Computed values

| formula | symmetry | case | method | modulus of rigidity (G) [GPa] | tensile modulus [GPa] | expt. |
|---|---|---|---|---|---|---|
| monoclinic LiPbNdIrO6 | Pc | - | DFT (r2SCAN) | 45 | 118 | - |
| monoclinic CoAl2 | C2/m | - | DFT (r2SCAN) | 81 | 204 | - |
| SrAl2Sb2O7 | R32 | - | DFT (r2SCAN) | 27 | 72 | - |
| hexagonal Mg3Be13N11 | P63/mmc | - | DFT (PBEsol) | 150 | 360 | - |
| orthorhombic Na2BeS2 | Ibam | - | r2SCAN+rVV10 | 23 | 59 | - |
| VPd2 | Immm | - | DFT (r2SCAN) | 78 | 204 | - |
| rock salt NbN | - | - | DFT (r2SCAN) | 134 | 353 | shear modulus = 165 GPa (Voigt average of elastic constants measured by neutron scattering), Young's modulus = 360 GPa (cubic, 298 K) |
| orthorhombic Cs2Co2O5 | Cmcm | - | DFT (r2SCAN) | 12 | 29 | - |
| orthorhombic Cu2Fe3CrO8 | P2221 | - | DFT (r2SCAN) | 62 | 169 | - |
| tetragonal BaMn2BiAs | I4mm | - | DFT (r2SCAN) | 23 | 59 | - |
| cubic FeIr2Be | Fm-3m | - | DFT (r2SCAN) | 129 | 334 | - |
| rhombohedral Co3Cu5 | R-3m | - | DFT (PBEsol) | 76 | 202 | - |
| cubic Bi3Ni3O11 | Pn-3 | - | DFT (r2SCAN) | 81 | 212 | - |
| MnCu2 | Cmme | - | DFT (r2SCAN) | 59 | 153 | - |
| rhombohedral Ac3MgAgAs4 | R3m | - | r2SCAN+rVV10 | 36 | 92 | - |
| orthorhombic Ba5Ti2Tc2O13 | Cmcm | - | DFT (r2SCAN) | 83 | 211 | - |
| orthorhombic NiRhSe4 | Pca21 | - | DFT (r2SCAN) | 54 | 135 | - |
| tetragonal Mn4ZnGa3 | P4/mmm | - | DFT (r2SCAN) | 62 | 153 | - |
| tetragonal V3As2O9 | P4bm | - | r2SCAN+U | 32 | 77 | - |
| cubic La3Os3O11 | Pn-3 | - | DFT (r2SCAN) | 83 | 215 | - |
| orthorhombic Ba4YZnRuMoO12 | Pmmn | - | r2SCAN+U+rVV10 | 74 | 191 | - |
| orthorhombic Mo3C2 | Pmn21 | without spin polarization | DFT (r2SCAN) | 163 | 417 | - |
| BaB6 | Pm-3m | - | DFT (r2SCAN) | 139 | 319 | Young's modulus = 385 GPa (298 K) |
| monoclinic Y11Sb5O28 | Pm | - | DFT (r2SCAN) | 87 | 220 | - |